Computed values

Crystal, Symmetry, Case, Theory, Remark, Result, lab value
Cs3Ag3P2, R-3m, -, r2SCAN+D3(BJ)-ATM+SOC, -, E_f -0.4 eV/atom, -
TaOsP, P-62m, -, HSE06, -, calculated band gap E_g 0.0 eV, -
AlB2N2P, I-4m2, -, r²SCAN, -, lattice parameter a 2.980 Å; unit-cell parameter c 12.63 Å; mass per unit volume 3.184 g/cc; mean nearest-neighbour distance 1.774 Å; shortest P–neighbor distance in the first coordination shell 1.905 Å; maximum first-shell P–neighbour separation r_max 1.905 Å, -
CsK2Nb3O9, P3m1, -, r²SCAN, doubtful, harmonic mean of the directional hole effective masses 1.809 m₀, -
wurtzite AlN, P63mc, -3.6% biaxial strain in the (10-10) plane, PET-OMat-S+D3(BJ) (machine-learned potential), -, cell volume per atom 10 Å³ per atom, unstrained AlN (P63mc): volume 10.43 Å³/atom (diffraction)
Zn2SnSiAs4, I-42m, at a pressure of 1 GPa, HSE06, -, calculated band gap E_g 0.8 eV, -
HgCd4SeTe4, R3m, "ε_biax = +1.5% in the (0001) plane, all other strains zero", SevenNet-l3i5 (machine-learned potential), -, lowest ω_opt(Γ) (< 0 if imaginary) 18.83 cm^-1, -
MgP, I4/mmm, -, r²SCAN, without LO-TO splitting, highest-frequency Γ mode without LO–TO splitting 477 cm^-1, -
Li2SnF6, P-31m, fixed Li2PbF6 cell, PBEsol, -, static dielectric constant 8, -
K3H2F, I4/mmm, -, PBEsol, -, cell volume per atom 21 Å³ per atom, -
ordered BeSe0.4Te0.6, I-4m2, -, PBEsol, -, elastic modulus C13 45.24 GPa; elastic modulus C33 107.6 GPa; elastic modulus C44 54.80 GPa; ν_VRH 0.227; longitudinal sound velocity v_l (polycrystalline) 5.090 km/s; polycrystalline transverse sound velocity 3.025 km/s, -
VZr2, P6/mmm, -, r²SCAN, -, cell volume per atom 20 Å³ per atom, -